Simulation summary

- YLaO3 (P-3m1, trigonal), under biaxial strain of +3% in the (0001) plane: DFT-PBEsol volume per atom 14.9 Å³ per atom
- NiAs-type CrSb (P6_3/mmc, hexagonal): DFT (LDA) volume per atom 18.5 Å³ per atom; vs observed: volume = 19.88 Å³/atom (diffraction)
- V2Tl4O7 (P-3m1, trigonal), +1% uniaxial deformation along [1-100]: DFT-PBE volume per atom 19.5 Å³ per atom; vs observed: unstrained V2Tl4O7 (P-3m1): volume = 18.17 Å³/atom (293 K, diffraction)
- SnSi4Ge5 (Cm), +3% uniaxial strain along [001]: DFT (LDA) volume per atom 22.2 Å³ per atom
- AlGaIn2Sb4 (R3m, rhombohedral), -1% uniaxial deformation along [11-20]: PET-MAD-S 1.6 (machine-learned potential) volume per atom 31.9 Å³ per atom
- GeSi2O6 (C2, monoclinic), under biaxial strain of +1% in the (001) plane: rigid-ion Morse (force field) volume per atom 14.0 Å³ per atom
- NiAs-type CrTe (P63/mmc), no spin: DFT-PBE volume per atom 18.7 Å³ per atom; vs observed: CrTe (P63/mmc): volume = 21.31 Å³/atom (diffraction)
- NbTi2N3 (P-3m1, trigonal), under biaxial strain of +0.8% in the (0001) plane: PET-OMat-S (machine-learned potential) volume per atom 10.2 Å³ per atom
- Al6Ru3Ti (Amm2, orthorhombic), under biaxial strain of +1% in the (010) plane: PET-MAD-S 1.6 (machine-learned potential) volume per atom 14.3 Å³ per atom
- ordered ZnS0.5Se0.5 (P-4m2, tetragonal), under biaxial strain of -1% in the (001) plane: DFT (LDA) volume per atom 19.7 Å³ per atom
- SnAg3 (Pm-3m, cubic): BLYP volume per atom 21.0 Å³ per atom; vs observed: SnAg3 (Pmmn): volume = 18.49 Å³/atom (diffraction)
- NbTaO5 (P2/m, monoclinic), under biaxial strain of -1.2% in the (001) plane: DFT-r2SCAN volume per atom 16.9 Å³ per atom
- ordered Si0.5Ge0.5 (R-3m, rhombohedral), under biaxial strain of -1% in the (0001) plane: Tersoff (force field) volume per atom 20.9 Å³ per atom
- schreibersite (Fe3P), +0.5% uniaxial deformation along [001]: PET-OMat-S (machine-learned potential) volume per atom 11.2 Å³ per atom
- AlW4N5 (I4/m, tetragonal), under 3 GPa pressure: DFT-r2SCAN volume per atom 9.8 Å³ per atom
- MgZn3O4 (P3m1): PET-MAD-S 1.6 (machine-learned potential) volume per atom 11.8 Å³ per atom
- SnGe4SeTe4 (Cm, monoclinic), under biaxial strain of -1% in the (010) plane: DFT-r2SCAN volume per atom 27.7 Å³ per atom
- Sb2Se2Te (R-3m, rhombohedral), under biaxial strain of +3% in the (0001) plane: PBE+D3 volume per atom 30.2 Å³ per atom; vs observed: unstrained Sb2Se2Te (R3m): volume = 28.79 Å³/atom (diffraction)
- Fe3TeO6 (R3, rhombohedral), -0.75% uniaxial deformation along [0001]: SevenNet-0 (machine-learned potential) volume per atom 11.5 Å³ per atom
- GaBP2 (P3m1, trigonal), under biaxial strain of -0.8% in the (0001) plane: PET-OMat-S (machine-learned potential) volume per atom 15.8 Å³ per atom
- ordered Hg0.5Zn0.5S (P3m1, trigonal), -1% uniaxial deformation along [11-20]: Stillinger-Weber (force field) volume per atom 22.3 Å³ per atom
- 8H-ZnS, under biaxial strain of -2% in the (0001) plane: Stillinger-Weber (force field) volume per atom 19.4 Å³ per atom; vs observed: unstrained ZnS (8-layer polytype, P63mc): volume = 19.71 Å³/atom (diffraction)
- rock-salt LaSb (Fm-3m): SevenNet-l3i5 (machine-learned potential) volume per atom 35.1 Å³ per atom; vs observed: volume = 34.35 Å³/atom (diffraction)
- CuLi2Br3 (P-3m1, trigonal): PET-OMat-S (machine-learned potential) volume per atom 20.4 Å³ per atom
- zeta-Mn2N (Pbcn): PET-OMat-S (machine-learned potential) volume per atom 9.8 Å³ per atom
- Pd3Ni3GeSi2 (P-6), at 12 GPa: DFT-PBEsol volume per atom 12.0 Å³ per atom
- RuNbSr2O6 (P4/mcc, tetragonal): DFT (LDA) volume per atom 12.1 Å³ per atom
- MoTiK2O6 (P4/mmm, tetragonal), under 10 GPa pressure: DFT-r2SCAN volume per atom 11.5 Å³ per atom
- Heusler Co2FeGe, under 2.5 GPa pressure: CHGNet 0.3.0 (machine-learned potential) volume per atom 11.6 Å³ per atom
- Na4PNI2 (P3m1, trigonal): DFT-PBE volume per atom 26.9 Å³ per atom
- CuTi (P6_3/mmc, hexagonal): DFT-PBEsol volume per atom 15.6 Å³ per atom; vs observed: CuTi (P4/mmm): volume = 14.08 Å³/atom (diffraction)
- Cd4AgRh (I4/mmm, tetragonal): DFT-PBEsol volume per atom 21.3 Å³ per atom